W2Mo2S3Se5 (space group Cm) / GFN1-xTB (tight binding) / computed band gap 1.5 eV
rock-salt SnSe (space group Fm-3m) / PBEsol+SOC / computed smallest direct gap 0.195 eV; vs expt.: SnSe (Pnma): smallest direct gap 1.3 eV
AsGaInSb (space group Pm) / DFT-PBEsol / mean distance from the As site to its 4 nearest neighbours 2.585 Å
AgBiCoO₄ (space group R3̄) / DFT (r2SCAN) / magnetic moment 0.0 μB per atom
W6RhPt (space group P4/mmm), +2% biaxial strain in the (001) plane / DFT (r2SCAN) / strain normal to the (001) plane -2.967 %
O₆Sr₂TiZr (space group P4/mmm) / DFT-PBEsol / formation energy -3.3 eV per atom
ordered Mg₀.₅Zn₀.₅O (space group Pmc2₁), uniaxial [100] strain of +3%, laterally clamped / PET-MAD-S 1.6 (machine-learned potential) / energy relative to the unstrained cell 6.534 meV/atom / uniaxial stress, positive in tension 5.807 GPa
MoP (molybdenum phosphide) (space group P6̄m2), +2.4% equibiaxial strain in (0001) / DFT-PBEsol / lowest optical phonon at the zone centre (negative if imaginary) 384.6 cm⁻¹
AlCuRh (space group P3m1), under 9 GPa / MACE-MPA-0 (machine-learned potential) / lowest optical phonon at the zone centre (negative if imaginary) 103.3 cm⁻¹
Hf3Cr3C4 (space group P3m1) / DFT (r2SCAN) / computed band gap 0.0 eV
O₆SnSr₂Zr (space group I4/m), (001)-plane biaxial strain: +1.5%, cell clamped out of plane / DFT-PBEsol / electron effective mass 0.50 electron masses
ZrTiO4 (space group Pmma), -0.75% uniaxial strain along [010] / DFT-PBEsol / volume 13 Å³ per atom
O₃PbPd₂ (space group Cmmm) / DFT-PBEsol / density of states within about 0.2 eV of the Fermi level 0.583 states/eV per atom
C₃GeSi₂ (space group P3m1) / DFT-PBEsol (remark: doubtful: it includes the strain energy of another functional's geometry) / formation energy 0.0 eV per atom
B2 RuTa (space group Pm-3m) / DFT-PBEsol / density of states within about 0.2 eV of the Fermi level 1.537 states/eV per atom / mean Fermi velocity 3.477 10⁵ m/s
SiO₂ (silica) (space group Cc), uniaxial strain ∥ [010]: -2.4% / BKS (force field) (remark: doubtful: it relaxed to a cell whose proportions differ from the given one's by over 8%) / volume 14 Å³ per atom; vs expt.: unstrained SiO2 (Cc): volume 14.74 Å³/atom (diffraction)
PbGeSSe (space group Pmc21), -1% biaxial strain in the (010) plane / DFT (LDA) (remark: doubtful) / electron effective mass 0.21 electron masses
HfN₆Ti₃Zr₂ (space group Cm), -1.5% equibiaxial strain in (001) / DFT (r2SCAN) / lattice constant a 15.91 Å / lattice constant b 3.079 Å / lattice constant c 5.472 Å / density 7.735 g/cm³ / mean distance to the nearest neighbour 2.152 Å / shortest distance from N to its first shell of neighbours 2.098 Å
half-Heusler ScPdSb (space group F-43m), +1.5% biaxial strain in the (110) plane / DFT-PBE / energy relative to the unstrained cell 5.147 meV/atom / mean in-plane stress, positive in tension 2.432 GPa
MgO₄Sn₃ (space group Cm), uniaxial [001] strain of +2.4%, laterally clamped / PBE+D3(BJ) / mean distance to the nearest neighbour 2.103 Å / shortest distance from O to its first shell of neighbours 1.973 Å / longest distance from O to its first shell of neighbours 2.748 Å
ordered Hf₀.₅Ti₀.₅N (space group P6̄m2), with the lattice vectors of HfZrN₂ / revPBE / density of states within about 0.2 eV of the Fermi level 0.328 states/eV per atom
cubic double perovskite BYNO, +0.5% equibiaxial strain in (111) / RPBE / computed smallest direct gap 2.833 eV; vs expt.: unstrained Ba2YNbO6 (Fm-3m): band gap 3.8 eV (powder, diffuse reflectance)
Ag10Cu2Sn3Sb (space group Pm), +1.6% uniaxial strain along [010] / LAK / density of states within about 0.4 eV of the Fermi level 0.248 states/eV per atom
C (carbon) (space group Fd3̄m), +1% equibiaxial strain in (001) / PBE+D3(BJ) / lowest optical phonon at the zone centre (negative if imaginary) 1280 cm⁻¹